At the r2SCAN+rVV10 level, W2Se3S (Cm) (+2.4% biaxial strain in the (001) plane) shows a volume per atom of 20.8 Å3/atom. According to r2SCAN, PtTiZr2Si4 (Pm, monoclinic) (-1% (001) biaxial strain) has a volume per atom of 16.7 Å3/atom. At the PBE level, ordered TiSi0.5Ge0.5 (Pmmm, orthorhombic) shows a volume per atom of 15.4 Å3/atom. At the PBE level, HfSiC2 (P3m1) shows a volume per atom of 13.3 Å3/atom. At the PBE level, ZnPdSrGe2 (I-4m2, tetragonal) (+1.5% strain applied along the [100] axis) shows a volume per atom of 20.6 Å3/atom. According to PET-OMat-S (machine-learned potential), TiCrN2 (P4/mmm, tetragonal) has a volume per atom of 9.2 Å3/atom. According to r2SCAN+D3(BJ), zirconium nitride bromide (Pmmn, orthorhombic) (+0.8% (001) biaxial strain) has a volume per atom of 21.7 Å3/atom. Measurements on unstrained ZrNBr (Pmmn) find a volume of 21.37 Å³/atom (diffraction). According to MACE-MPA-0 (machine-learned potential), GeZnSnO4 (Pmma, orthorhombic) has a volume per atom of 13.5 Å3/atom. At the PBEsol level, 3R-copper aluminum dioxide shows a volume per atom of 10.0 Å3/atom. Experimentally, it has a volume of 10.04 Å³/atom (diffraction). According to LDA, ordered Sn0.4375Si0.5625 (R3m, rhombohedral) (-1.5% (0001) biaxial strain) has a volume per atom of 24.4 Å3/atom. According to LDA, Zn4P3 (R-3m) has a volume per atom of 15.5 Å3/atom. According to PBE+D3(BJ), ordered Bi2S1.5Te1.5 (R3m, rhombohedral) (+3% (001) biaxial strain) has a volume per atom of 29.9 Å3/atom. According to PET-OMAD-S (machine-learned potential), Al4PAs3 (Pm) has a volume per atom of 22.3 Å3/atom. At the PET-MAD-S 1.6 (machine-learned potential) level, GaAl5N6 (P31m, trigonal) shows a volume per atom of 10.6 Å3/atom. According to PBE+U, Mn2CsO3 (R-3m, rhombohedral) has a volume per atom of 19.6 Å3/atom. At the PBE+D3(BJ) level, nevskite (BiSe) (P-3m1) shows a volume per atom of 29.2 Å3/atom. Measurements on BiSe (Fm-3m) find a volume of 26.87 Å³/atom (diffraction). At the PBE level, SiO2 (P6422) (-1.2% uniaxial strain along [1-100]) shows a volume per atom of 14.0 Å3/atom. In experiments on unstrained SiO2 (P6222), the volume is 13.23 Å³/atom (diffraction). At the LDA level, AlAgNi2 (Fm-3m, cubic) shows a volume per atom of 12.2 Å3/atom. According to PET-OMat-S (machine-learned potential), L12 Fe3Ge (-1.5% strain applied along the [110] axis) has a volume per atom of 11.9 Å3/atom. When unstrained Fe3Ge (P63/mmc) is measured, the volume is 12.21 Å³/atom (diffraction). According to PBEsol, InGa3O6 (R3) (-1.2% biaxial strain in the (0001) plane) has a volume per atom of 10.3 Å3/atom. According to PET-OMat-S (machine-learned potential), AlV6Sb (Pm-3, cubic) (+3% (111) biaxial strain) has a volume per atom of 14.9 Å3/atom. According to PBE, PbCsFBr2 (P4/mmm, tetragonal) (-0.75% strain applied along the [110] axis) has a volume per atom of 36.0 Å3/atom. According to r2SCAN, face-centered cubic nickel has a volume per atom of 10.5 Å3/atom. In experiments on it, the volume is 10.94 Å³/atom (diffraction). At the r2SCAN level, In2Hf4BO (P-3m1, trigonal) shows a volume per atom of 17.9 Å3/atom.